r2SCAN+D4 run on Mg4ZnSSeTe3 (Cm) finished: mean atomic volume = 28 Å3/atom
r2SCAN+rVV10+SOC run on CsAg2RhF6 (R-3), +0.8% uniaxial deformation along [11-20] finished: elastic strain energy = 0.085 meV per atom, uniaxial stress (tension positive) = 0.195 GPa
HSE06 run on CdZrIrNi (F-43m) finished: ΔH_f = -0.4 eV/atom
PBEsol run on CdRh2Zn (Fm-3m) (remark: doubtful) finished: ⟨v_F⟩ = 4.257 10⁵ m/s
WC run on Sr2AuAs (Fm-3m) finished: mean atomic volume = 26 Å3/atom
LDA run on Ta2Hf2GeSi (P4mm) finished: electronic DOS in a window of about ±0.2 eV centered on the Fermi energy = 0.645 states/eV per atom
r²SCAN run on Au5Sn2 (P4/mmm) finished: electronic DOS in a window of about ±0.2 eV centered on the Fermi energy = 0.271 states/eV per atom
HSE06 run on Sc4AsSb3 (Cmmm) finished: ΔH_f = -1.2 eV/atom
LDA run on K3P (P63/mmc) finished: mean atomic volume = 32 Å3/atom
PBEsol run on Sr2CaGaN3 (P4/mmm), strained +1.8% in shear between [110] and [001] (remark: without LO-TO splitting) finished: highest Γ-point phonon frequency = 808 cm^-1
r²SCAN run on NaScO2 (I41/amd) finished: mean κ_lat (T = 300 K) = 8.435 W/m·K, lattice thermal conductivity κ_⊥ (normal to c) at 300 K = 9.243 W/m·K, c-axis component of the lattice thermal conductivity tensor at 300 K = 6.819 W/m·K, κ_l,avg (300 K, no isotope scattering) = 8.438 W/m·K
BLYP run on ZrNi2Si2 (I4/mmm), -0.75% uniaxial deformation along [001] finished: mean atomic volume = 14 Å3/atom; vs expt.: unstrained ZrNi2Si2 (I4/mmm): volume 13.61 Å³/atom (diffraction)
r²SCAN run on AcLaTl2Se3S (Pm) finished: ΔH_f = -1.7 eV/atom
PBEsol run on PbLa2TiO6 (R-3) finished: lowest q = 0 optical phonon frequency ν_opt (minus sign if imaginary) = 77.26 cm^-1, relative permittivity ε_r (electronic contribution, averaged over directions) = 6.364, orientationally averaged refractive index in the long-wavelength limit = 2.523, n_e − n_o = -0.087
PBEsol run on Zr2BC (Amm2) finished: mean atomic volume = 12 Å3/atom
HSE06 run on B2PAs (Pmc21) (remark: without LO-TO splitting) finished: highest Γ-point phonon frequency = 794 cm^-1
PBEsol run on Mo2AuC (R-3m) finished: mean atomic volume = 14 Å3/atom
SevenNet-l3i5 (machine-learned potential) run on Sn7C (Pmm2), +1.5% uniaxial deformation along [001] finished: mean atomic volume = 30 Å3/atom
r2SCAN+SOC run on AuPdIn2 (Pm) (remark: doubtful: it includes the strain energy of another functional's geometry) finished: ΔH_f = -0.4 eV/atom
SG4 run on TiNbCo2NiAl (C2/m) finished: electronic DOS in a window of about ±0.4 eV centered on the Fermi energy = 0.942 states/eV per atom
SCAN run on RuGa2 (Fddd), -2% biaxial strain in the (100) plane finished: calculated bandgap = 0.5 eV; vs expt.: unstrained RuGa2 (Fddd): optical gap 0.85 eV (300 K, direct)
LDA run on In5N2As3 (I-4m2) (remark: doubtful: it includes the strain energy of another functional's geometry) finished: ΔH_f = 0.0 eV/atom
r²SCAN run on Cs3TaSe2Po2 (Fmm2) (remark: without LO-TO splitting) finished: highest Γ-point phonon frequency = 283 cm^-1
vdW-DF-C09 run on NbCoNiSi2 (F222) (remark: doubtful: it includes the strain energy of another functional's geometry) finished: E_mix (ref. NbNi2Si2 and NbCo2Si2, both I4/mmm) = 11.94 meV per atom
vdW-DF3-opt1 run on YScO3 (Imma) finished: mean atomic volume = 12 Å3/atom
r2SCAN-L run on CdPb2HgSTe3 (Pm) finished: effective mass of electrons = 0.46 m_0
PBEsol run on Sr4AsBiO (I4mm), on the lattice of Sr4PBiO (remark: doubtful) finished: relative permittivity ε_r (electronic contribution, averaged over directions) = 8.921, orientationally averaged refractive index in the long-wavelength limit = 2.987
PBEsol run on Ca2N2S (C2/c), -0.8% uniaxial deformation along [010] finished: lowest q = 0 optical phonon frequency ν_opt (minus sign if imaginary) = 93.07 cm^-1
PBEsol run on V2Al3 (P4/m), in the unit cell of Ti2Al3 finished: electrical resistivity at 300 K = 64 μΩ-cm
rev-vdW-DF2 run on BaRh2Zn (R-3m) finished: electronic DOS in a window of about ±0.2 eV centered on the Fermi energy = 0.705 states/eV per atom, ⟨v_F⟩ = 2.060 10⁵ m/s
HSE06 run on ScCu2Sn3 (P6/mmm), in the unit cell of ScCu2Al3 finished: calculated bandgap = 0.0 eV
PBEsol run on Mg3BN3 (P63/mmc), at 4 gigapascals finished: mean atomic volume = 12 Å3/atom; vs expt.: Mg3BN3 (P63/mmc) at ambient pressure: volume 12.46 Å³/atom (diffraction)